First-principles data

Ge3N4 (germanium(IV) nitride) (I-43d, no. 220), neutral vacant N site (Va_N), 28-atom cell, Ge-rich / LDA (remark: doubtful: it includes the strain energy of another functional's geometry) / ΔEf 2.68 eV
ordered In0.25Ga0.75Sb (P-43m, no. 215) / PBE / compression modulus 42 GPa
PtSnS3Se (Pm, no. 6) / PBE+D3(BJ) / lattice parameter a 5.360 Å / lattice parameter b 3.682 Å / c 6.326 Å
Sr2TiTaO6 (P4/mmm), neutral Sr vacancy, 30-atom cell, from the pure elements / vdW-DF-C09 (remark: doubtful: it includes the strain energy of another functional's geometry) / ΔEf 3.98 eV
ordered RuGe0.5Si0.5 (P21, no. 4), (001) surface plane, 4.8 Å film / optB86b-vdW / work function φ 4.86 eV
AlNbTe4 (P2/m), sheet, 1 layer / PBE+D3(BJ) / formation energy -0.15 eV atom⁻¹
γ-cuprous iodide, (110) surface plane, 8.4 Å film / PBEsol / nearest-neighbor distance averaged over all atoms 2.530 Å / slab thickness between the outermost nuclei 6.700 Å / closest atom–atom distance 2.516 Å
Cr4CdMgSe8 (F-43m, no. 216) / LDA / effective mass of electrons 0.20 mₑ
inverse Heusler CoMn2Si, neutral vacant Co site (Va_Co), 32-atom cell / LDA / average DOS within approximately ±0.4 eV of the Fermi level 0.761 states/eV per atom / total spin moment per cell 21.12 μ_B / largest atomic spin magnetic moment 2.417 μ_B
GaCuSSe (P3m1, no. 156), substitutional As on the S site (As_S), 25% As / r2SCAN+D3(BJ) / average DOS within approximately ±0.4 eV of the Fermi level 0.183 states/eV per atom
B1 potassium fluoride, (001) surface plane, 21.2 Å film / revTPSS (remark: doubtful: it includes the strain energy of another functional's geometry) / surface energy σ 0.15 J m⁻²
rutile stannic oxide (P42/mnm, no. 136), (100) surface plane, 11.9 Å film / LDA / E_vac − E_CBM 6.88 eV; vs measured: SnO2 (P42/mnm): electron affinity 4.8 eV
ZrS2 (zirconium(IV) sulfide) (P21/c, no. 14), (010) surface plane, 12.7 Å film / PBEsol / nearest-neighbor distance averaged over all atoms 2.468 Å / slab thickness between the outermost nuclei 11.37 Å / closest atom–atom distance 2.337 Å
K2Te (Fm-3m), I substituting for Te, 1 in 8 / HSE06 / computed maximum gap around the Fermi energy 2.336 eV / computed energy separation between the highest filled and lowest empty states 0.000 eV / largest atomic spin magnetic moment 0.007 μ_B
1T-titanium ditelluride (P-3m1, no. 164), two-dimensional structure, 5 layers / LDA / work function φ 5.06 eV; vs measured: TiTe2 (1T-CdI2 type, P-3m1): work function 5.5 eV ((001) face, very-low-energy electron diffraction)
ordered MgS0.5Se0.5 (C2/m, no. 12), under -2.4% of biaxial strain in the (11-20) plane ({110} on the underlying cubic axes) / PBEsol / lattice parameter a 6.354 Å / lattice parameter b 3.815 Å / c 6.357 Å
Ti3NbO8 (Cmmm, no. 65), neutral vacant Ti site (Va_Ti) (site 1 of 2), 24-atom cell / r2SCAN / average outward relaxation of the first-neighbor shell around the defect 0.173 Å / maximum displacement of a host atom from its unrelaxed position 0.255 Å
SrKCl3 (P4/mbm, no. 127) / PBE / volume per atom 34.1 Å³ per atom
RuVO4 (Cmmm), (100) surface, 6.5 Å film / PBEsol / average DOS within approximately ±0.2 eV of the Fermi level 0.468 states/eV per atom
Ni2CoS4 (I41/amd, no. 141), neutral vacant S site (Va_S), 28-atom cell, from the pure elements / PBEsol / ΔEf 2.25 eV
Ga2La (Cmmm, no. 65), neutral vacant La site (Va_La), under -2.4% of biaxial strain in the (11-20) plane, 24-atom cell, Ga-rich / MACE-MPA-0 (machine-learned potential) / ΔEf 1.23 eV
WSSe (C2/m, no. 12), two-dimensional structure, 1 layer / PET-MAD-S 1.6+D3(BJ) (machine-learned potential) / formation energy -0.74 eV atom⁻¹
Ti2HfCN2 (P-3m1), neutral C vacancy, 24-atom cell, from the pure elements / PBEsol / ΔEf 1.24 eV
SnZrS2Se2 (Pm, no. 6), two-dimensional structure, 1 layer / HSE06 (remark: doubtful) / ionisation energy 6.50 eV